Simulation summary

(20-1) Cs$_2$Ag$_3$Te$_2$F surface (#12) by r2SCAN+rVV10 (remark: perhaps lowered by a distortion) -> surface energy 0.40 J/m²
650 °C-grown Ge with 10^19.95/cm³ Ga doping by r2SCAN -> log10 of the holes per cm³ 19.95, acceptor level 0.00847 eV, supersaturation -0.549 eV
PdPtSn2 (P-3m1) by r²SCAN -> density 11.04 g/cm³, energy above competing phases -1 meV/atom, cohesive energy 4.60 eV/atom, states at Fermi level 0.39 per eV per atom
Hg$_3$PCl$_3$ (#164) by r²SCAN -> binding energy of a hydrogen-like donor 16.25 meV, orbital radius of a hydrogen-like donor 23.7 Å, static permittivity that screens a point charge 19.4
NiAs-type nickel antimonide by r²SCAN -> net magnetic moment 0.00 μB per atom
RbYO$_2$ (#166) by r2SCAN+rVV10 -> density 5.08 g/cm³, energy above competing phases -133 meV/atom, cohesive energy 5.74 eV/atom
30%-Al AlGaN with Si doping of 10^19.45/cm³ at a growth temperature of 1150 °C and a relative chemical potential Δμ(N) of −1 eV by HSE (32% exact exchange) defect energies with charge neutrality (remark: the most electrons that any dose of the donor gives) -> log10 of the doping limit per cm³ 19.72
cadmium pyroborate (#2) by a hybrid's calculation of manganese's light (HSE06 ΔSCF on r2SCAN+U's structure, scaled to measurement) -> energy of Mn²⁺'s emission 2.04 eV
STF-framework SiO$_2$ at a temperature of 310 K and a pressure of 0.7 bar by PBE-D3(BJ) -> energy above the quartz form 10.8 kJ/mol per T
B2 MgRh by GGA-PBE -> formation energy -0.44 eV per atom
ZnTe grown at 1000 °C (anion share 1) with P at a doping level of 10^17.5 cm⁻³ by r2SCAN -> log10 of the holes per cm³ 19.47, acceptor level 0.0447 eV, log10 of the compensating charge per cm³ 14.66, supersaturation -0.490 eV
LaZr$_3$N$_5$ (#8) by r²SCAN -> density 6.06 g/cm³, energy above competing phases 104 meV/atom, cohesive energy 6.70 eV/atom
CsRu$_2$As$_2$ (#139) by r2SCAN+rVV10 -> density 6.78 g/cm³, energy above competing phases -67 meV/atom, cohesive energy 4.54 eV/atom, states at Fermi level 0.53 per eV per atom
AcPaO$_4$ (#36) by r2SCAN+rVV10 -> computed band gap 3.46 eV
Cs$_2$AuRhCl$_6$ (#164) by r²SCAN -> formation energy -1.29 eV per atom
Ba3MgS3Cl2 (Pnma) by r2SCAN+rVV10 -> computed band gap 3.69 eV
Rh$_3$SnB (#127) by r²SCAN -> computed band gap 0.00 eV
Cs$_6$S$_{11}$ (#1) by HSE -> computed band gap 2.45 eV
spinel CuRh$_2$S$_4$ (#227) by r²SCAN -> net magnetic moment 0.00 μB per atom
NaLa (#164) by r²SCAN -> volume 37.4 Å³ per atom
(11-20) SiB$_3$CP$_3$ surface (#156) by r²SCAN -> ionization potential 5.20 eV
La$_3$CNF$_2$ (#11) by r²SCAN -> computed band gap 0.50 eV
Na3RhF6 (P21/c) by r²SCAN -> net magnetic moment 0.00 μB per atom
Rh$_5$AuGa$_4$ (#123) by GGA-PBEsol -> volume 13.8 Å³ per atom